## tetragonal TiZrBa2O6 (P4mm, no. 99), -2% isotropic strain within the (001) plane
GGA-PBE results
cell volume per atom: 14.1 A^3/atom

## Ti7IrSi8 (Pm), +1% biaxial strain in the (001) plane
GGA-PBEsol results
cell volume per atom: 14.5 A^3/atom

## orthorhombic InGa3N4 (Amm2, no. 38)
GFN1-xTB (tight binding) results
cell volume per atom: 13.8 A^3/atom

## NaCl-type ScS
r²SCAN results
cell volume per atom: 17.7 A^3/atom
experiment: volume = 17.23 Å³/atom (diffraction)

## monoclinic Mo4S5Se3 (Pm, no. 6), -0.8% isotropic strain within the (001) plane
PET-MAD-S 1.6+D3(BJ) (machine-learned potential) results
cell volume per atom: 18.7 A^3/atom

## defect chalcopyrite In2HgTe4 (I-4, no. 82)
LDA results
cell volume per atom: 33.8 A^3/atom
experiment: volume = 33.81 Å³/atom (diffraction)

## rhombohedral BiNaS2 (R-3m, no. 166), under an applied pressure of 4.5 GPa
PBE+D3 results
cell volume per atom: 22.0 A^3/atom

## tetragonal Ru2NbTi (P4/mmm, no. 123), -1.5% [110] uniaxial strain
GGA-PBEsol results
cell volume per atom: 14.7 A^3/atom

## PtSeTe (P3m1), at 0.5 GPa
PBE+D3(BJ) results
cell volume per atom: 21.6 A^3/atom

## rhombohedral AlZrCSi (R3m, no. 160)
PET-OMat-S (machine-learned potential) results
cell volume per atom: 14.8 A^3/atom

## rhombohedral Zr4WC5 (R-3m, no. 166)
GGA-PBE results
cell volume per atom: 12.4 A^3/atom

## orthorhombic HfMgCaGe2 (Cmmm, no. 65)
GGA-PBE results
cell volume per atom: 21.0 A^3/atom

## cubic Cu2Ni3Pd5C2 (F-43m, no. 216)
GGA-PBE results
cell volume per atom: 12.1 A^3/atom

## rhombohedral AlYO3 (R-3c, no. 167), input structure in space group R-3c
optB88-vdW results
cell volume per atom: 10.2 A^3/atom
experiment: AlYO3 (P63/mmc): volume = 12.34 Å³/atom (diffraction)

## cubic GaIn4CuS8 (F-43m, no. 216), -1% isotropic strain within the (111) plane
GGA-PBE results
cell volume per atom: 21.6 A^3/atom

## monoclinic AlGaN2 (Cm, no. 8), +2% isotropic strain within the (100) plane
PET-OMat-S (machine-learned potential) results
cell volume per atom: 11.5 A^3/atom